We ran PBE on ScFeGe in P-62m ((10-10) in-plane biaxial strain of +1%, no out-of-plane cell relaxation) and found that its electronic density of states near the Fermi level (within about 0.2 eV) is 1.007 states/eV per atom, its spin polarization near E_F is -47.38 %, its highest spin moment of any atom is 2.107 μB, its strain energy is 2.149 meV/atom and its half-trace of the in-plane stress tensor (compression negative) is 2.251 GPa. As measured, ScFeGe (P-62m) has an ordered moment of 0.53 μB (for Fe, at 4 K, by neutron diffraction, on a single crystal).
When ordered Mg0.25Zn0.75O in I-42m is calculated with PBEsol (remark: doubtful), the static relative permittivity is 8.6.
When Cu2NiSn in Cmcm ((001)-plane biaxial strain: +1%) is calculated with PBEsol, the electronic density of states near the Fermi level (within about 0.2 eV) is 0.470 states/eV per atom.
We ran PET-MAD-S 1.6+D3(BJ) (machine-learned potential) on PbZnSiSe4 in I-4 and found that its lowest optical-branch frequency at the BZ center (negative for an imaginary mode) is 40.92 1/cm.
We ran PBE on NiAs2 in C2/c (uniaxial [001] strain of +1%) and found that its lowest optical-branch frequency at the BZ center (negative for an imaginary mode) is -51.09 1/cm.
When Ta2O5 in Cmmm (relaxed from Cmmm) is calculated with r²SCAN (remark: doubtful: it includes the strain energy of another functional's geometry), the enthalpy of formation is -3.07 eV/atom. As measured, Ta2O5 (β) has a formation enthalpy of -489 kcal/mol (powder, 298.15 K, combustion bomb calorimetry).
We ran PBEsol on VSn2 in P6422 and found that its V/N is 19.0 Å³/atom. When VSn2 (Fddd) is measured, the volume is 20.24 Å³/atom (diffraction).
We ran PET-MAD-S 1.6 (machine-learned potential) on In5PAs3Sb in Cm (remark: without LO-TO splitting) and found that its ω_max(Γ) is 303 1/cm.
When TaNbO5 in P2_1/m ((001)-plane biaxial strain: +3.6%) is calculated with SevenNet-l3i5 (machine-learned potential), the strain energy is 40.34 meV/atom and the half-trace of the in-plane stress tensor (compression negative) is 12.62 GPa.
When CaAl2ZrSe6 in I-42m is calculated with PBE, the density is 4.803 g/cc, the ⟨d_NN⟩ is 2.611 angstrom, the unit-cell parameter a is 6.709 angstrom, the unit cell dimension c is 10.12 angstrom and the average nearest-neighbor distance at the 12-coordinate Ca site is 3.484 angstrom.
We ran PBEsol on an atomically thin sheet of GaTe (using the GaSe cell parameters) and found that its ⟨d_NN⟩ is 2.507 angstrom, its distance between the outermost atomic planes is 5.262 angstrom and its average nearest-neighbor distance at the 3-coordinate Te site is 2.591 angstrom.
We ran r²SCAN on Al in Fm-3m and found that its single-crystal elastic constant C44 is 50.14 GPa, its polycrystalline Poisson's ratio ν (Hill average) is 0.289, its polycrystalline longitudinal sound velocity is 7.385 km/s, its transverse sound velocity v_t of the polycrystalline aggregate is 4.024 km/s and its Debye temperature from elastic constants is 531.8 K. In experiments on it, the C44 is 28.3 GPa (fcc, single crystal), the Poisson's ratio is 0.35 (293 K), the longitudinal speed of sound is 6.26 km/s (polycrystal, 293 K), the transverse speed of sound is 3.04 km/s (approximate) and the Debye temperature is 428 K (low-temperature value).